orthorhombic Al2In3N4As [Imm2] by SCAN -> electronic DOS in a window of about ±0.2 eV centered on the Fermi energy 0.080 states/eV per atom
orthorhombic V3C [Pnma] by PET-OMAD-S (machine-learned potential) (remark: doubtful: it relaxed to a cell whose proportions differ from the given one's by over 8%) -> lowest q = 0 optical phonon frequency ν_opt (minus sign if imaginary) 155.1 cm-1
TiIrCu4 [F-43m], +2.4% biaxial strain in the (001) plane by HSE06 hybrid DFT -> V/N 12.9 Å³ per atom
triclinic C8H7BrO2 [P-1], at 8 GPa by r²SCAN+D3(BJ) -> V/N 8.0 Å³ per atom [experiment: C8H7BrO2 (P-1) at ambient pressure: volume = 10.70 Å³/atom (173 K, diffraction)]
tetragonal HfAl2BaO6 [P4/mmm] by r2SCAN meta-GGA -> formation enthalpy -3.19 eV atom⁻¹
orthorhombic FeTi3O6 [Cmc21] by LAK (remark: doubtful: it includes the strain energy of another functional's geometry) -> formation enthalpy -2.82 eV atom⁻¹
orthorhombic PtLuCd2 [Cmcm] by optB88-vdW (remark: doubtful: it includes the strain energy of another functional's geometry) -> formation enthalpy -0.59 eV atom⁻¹
tetragonal Ni5PdPtCo [P4/mmm], -1% uniaxial strain along [110] by GGA-PBEsol -> electronic DOS in a window of about ±0.2 eV centered on the Fermi energy 1.407 states/eV per atom, spin polarisation of the electronic states near the Fermi level -69.15 %, maximum site-projected spin moment 1.852 μ_B, energy relative to the unstrained structure 0.975 meV per atom, σ_uniaxial (tensile > 0) -2.679 GPa